Simulation summary

gahnite (Al2ZnO4) by WC → calculated minimum direct band gap 4.051 eV
trigonal Mo2SSeTe2 in P3m1, trigonal by N12-SX → calculated minimum direct band gap 0.427 eV
orthorhombic MoBiN3 in Cmcm, orthorhombic by HISS → calculated minimum direct band gap 2.342 eV
cubic AlAuHf in F-43m, cubic, (001) in-plane biaxial strain of +0.5% by HSE06 hybrid DFT → calculated minimum direct band gap 1.096 eV
rhombohedral Al5P3As2 in R3m, rhombohedral by r²SCANh → calculated minimum direct band gap 3.239 eV
SiBr2Cl in C2/m by rVV10 → calculated minimum direct band gap 3.870 eV
chalcopyrite ZnGeSb2, (001) in-plane biaxial strain of -3% by revPBE0 → calculated minimum direct band gap 1.059 eV, elastic strain energy 14.80 meV/atom, avg. in-plane stress (+ = tension) -2.770 GPa
rhombohedral C3H12GaN in R3m, rhombohedral by DD-r²SCANH → calculated minimum direct band gap 9.184 eV
ZnSnSb2 in I-42d, -0.75% biaxial strain in the (110) plane by HISS → calculated minimum direct band gap 0.934 eV, elastic strain energy 1.227 meV/atom, avg. in-plane stress (+ = tension) -0.846 GPa; vs experiment: unstrained ZnSnSb2 (I-42d): band gap 0.4 eV
rhombohedral BS in R3m, rhombohedral by HSE06 hybrid DFT → calculated minimum direct band gap 4.215 eV
calcite CaCO3 in R-3c, +0.75% biaxial strain in the (10-10) plane by MN12-SX → calculated minimum direct band gap 7.355 eV
tetragonal ZnCu2Sr2O2Se2 in I4/mmm, tetragonal by HSE06 hybrid DFT → calculated minimum direct band gap 1.885 eV; vs experiment: band gap 2.16 eV (powder, diffuse reflectance)
hexagonal NaGeSb in P6_3mc, hexagonal by HSE06 hybrid DFT → calculated minimum direct band gap 0.973 eV
monoclinic Zn2CaRbKSe4 in Cm, monoclinic by DD-RSH-CAM+SOC → calculated minimum direct band gap 3.479 eV
Se5S3 in P1, at 8 GPa by HSE06+D3 → calculated minimum direct band gap 1.779 eV
trigonal SnSi5C6 in P3m1, trigonal, (0001) in-plane biaxial strain of -0.8% by GLLB-SC → calculated minimum direct band gap 3.121 eV